[optB86b-vdW] CsCdAuS₂ (space group Cmme): calculated lowest direct bandgap = 2.35 eV
[DD-r2SCANH with spin-orbit coupling] Hg7InS6Cl5 (space group P-1), on the r2SCAN+rVV10 structure: calculated lowest direct bandgap = 3.05 eV
[B3LYP] orthorhombic ZnGeN2 (space group Pna21): calculated lowest direct bandgap = 3.44 eV [experiment: band gap = 3.2 eV]
[HSE06] RuSe₂ (ruthenium diselenide) (space group Pa-3): calculated lowest direct bandgap = 1.64 eV
[r2SCAN] rhombohedral potassium iodate (space group R3m): calculated lowest direct bandgap = 2.93 eV [experiment: KIO3 (P1): optical gap = 4.02 eV (single crystal, 298 K, optical absorption edge)]
[r2SCAN with spin-orbit coupling] chalcopyrite magnesium silicon diphosphide (space group I-42d), at the r²SCAN equilibrium geometry: calculated lowest direct bandgap = 1.62 eV [experiment: band gap = 2.34 eV (chalcopyrite, UV-vis-NIR transmittance)]
[HSE06] zinc blende indium monophosphide: calculated lowest direct bandgap = 1.37 eV [experiment: band gap = 1.34 eV (zincblende, 300 K, direct)]
[B3LYP] rock-salt LaN (space group Fm-3m): calculated lowest direct bandgap = 1.40 eV
[PBE0] orthorhombic SrPbO3 (space group Pnma): calculated lowest direct bandgap = 2.08 eV [experiment: band gap = 1.76 eV (optical)]
[revTPSS] mullite-type Bi₂Ga₄O₉: calculated lowest direct bandgap = 2.95 eV [experiment: band gap = 2.75 eV (powder)]
[r2SCAN] NaSc(SeO₃)₂ (space group Pnma): calculated lowest direct bandgap = 4.36 eV [experiment: optical gap = 5.5 eV (298 K, UV-vis diffuse reflectance)]
[PBE0] orthorhombic disilver sulfate: calculated lowest direct bandgap = 4.04 eV
[HSEsol] mixed-valence perovskite CsAuCl₃: calculated lowest direct bandgap = 1.57 eV
[PBE+D3] Nd₄InSbS₉ (space group P4₃2₁2) (remark: 4f levels left out): calculated lowest direct bandgap = 2.14 eV
[evGW0] foordite tin niobate, at the r²SCAN equilibrium geometry: calculated lowest direct bandgap = 3.42 eV
[PBE0] LiIO₃ (lithium iodate) (space group P6₃): calculated lowest direct bandgap = 6.23 eV
[r2SCAN] RbTbSe2 (space group R-3m) (remark: 4f levels left out): calculated lowest direct bandgap = 3.03 eV
[PBE0] Ba₂Cu₃O₄Cl₂ (space group I4/mmm): calculated lowest direct bandgap = 4.00 eV
[HSE06+D3] La3CuGeSe7 (space group P63): calculated lowest direct bandgap = 2.20 eV [experiment: band gap = 2.0 eV (hexagonal, approximate value)]
[DD-RSH-CAM with spin-orbit coupling] cubic spinel cadmium indium oxide, at the r²SCAN equilibrium geometry: calculated lowest direct bandgap = 3.70 eV
[mBJ] MnPS₃ (manganese thiophosphate) (space group C2/m), at the r2SCAN+rVV10 geometry: calculated lowest direct bandgap = 2.05 eV [experiment: optical gap = 2.94 eV (with localised transitions between d levels at lower energies, at 5 K)]
[HLE17] lime (CaO), at the r²SCAN equilibrium geometry: calculated lowest direct bandgap = 4.91 eV [experiment: smallest direct gap = 6.88 eV (NaCl type, single crystal, 2 K, direct gap at X point)]
[DD-r2SCANH with spin-orbit coupling] Bi₁₂SiO₂₀ (bismuth silicon oxide) (space group I23), at the r²SCAN equilibrium geometry: calculated lowest direct bandgap = 3.98 eV
[CAM-B3LYP] K₄Nb₂S₁₁ (space group Pca2₁), at the r2SCAN+rVV10 geometry: calculated lowest direct bandgap = 5.12 eV
[r2SCAN] eulytite-type bismuth orthogermanate: calculated lowest direct bandgap = 4.18 eV [experiment: band gap = 4.1 eV (eulytite, 298 K, approximate)]
[HSE06+D3] Sr₂Si₅N₈ (space group Pmn2₁): calculated lowest direct bandgap = 4.57 eV [experiment: band gap = 4.68 eV (orthorhombic, powder, diffuse reflection spectroscopy)]
[QSGW] CdSb-type zinc monoarsenide, at the r²SCAN equilibrium geometry: calculated lowest direct bandgap = 1.47 eV
[HSE06] Hg₃Se₂Br₂ (space group C2/m): calculated lowest direct bandgap = 2.70 eV [experiment: band gap = 2.22 eV (direct)]
[r2SCAN0] PrScO3 (space group Pnma) (remark: 4f levels left out): calculated lowest direct bandgap = 7.26 eV [experiment: band gap = 4.74 eV]
[r2SCAN+rVV10, corrected for spin-orbit coupling] α-As2Te3 (space group C2/m): calculated lowest direct bandgap = 0.45 eV [experiment: band gap = 1.0 eV (monoclinic, 0 K)]
[PBE0] rock-salt RbI (space group Fm-3m): calculated lowest direct bandgap = 5.49 eV [experiment: band gap = 6.1 eV (rocksalt)]
[vdW-DF2] Ba₂GdInSe₅ (space group Cmc2₁): calculated lowest direct bandgap = 0.82 eV [experiment: band gap = 2.24 eV (diffuse reflectance)]